{"formula": "Tl2SnSe2", "sg": "P-3m1, #164", "xc": "r2SCAN+rVV10", "bulk modulus [GPa]": 28}
{"formula": "Fe4PtP", "sg": "P-3m1, #164", "xc": "r²SCAN", "site magnetic moment (max.) [μB]": 3.00, "net magnetization [T]": 1.77, "magnitude of the spin polarisation of the Fermi-level density of states [%]": 7, "energy by which FM order is favored over the best competing order [meV per magnetic atom]": 125}
{"formula": "LaYGe3", "sg": "Pmma", "xc": "r²SCAN", "V/N [A^3/atom]": 24}
{"formula": "RuOF3", "sg": "I4/m", "xc": "r2SCAN+rVV10", "heat of formation [eV/atom]": -1.7}
{"formula": "CuBS2", "sg": "C222, #21", "xc": "r²SCAN", "r2SCAN electronic dielectric constant": 7.88}
{"formula": "Na2MoPdAs2", "sg": "P-4m2, #115", "xc": "r²SCAN", "theoretical band gap [eV]": 0.0}
{"formula": "InTaS2", "sg": "P-6m2, #187", "xc": "r2SCAN+rVV10", "magnetization M [μ_B/atom]": 0.0}
{"formula": "Ni4Be3P", "sg": "Im-3m, #229", "xc": "r²SCAN", "V/N [A^3/atom]": 9}
{"formula": "BaLa4Bi4Te", "sg": "I4/mmm, #139", "xc": "r²SCAN", "V/N [A^3/atom]": 38}
{"formula": "NaLiMn2O5", "sg": "P-1", "xc": "r2SCAN+U", "V/N [A^3/atom]": 10}
{"formula": "KCuSe", "sg": "P63/mmc, #194", "experiment": "volume 24.06 Å³/atom (diffraction)", "xc": "PBE", "V/N [A^3/atom]": 25}
{"formula": "Gd2HfOs6", "sg": "R-3m, #166", "xc": "r²SCAN", "V/N [A^3/atom]": 18}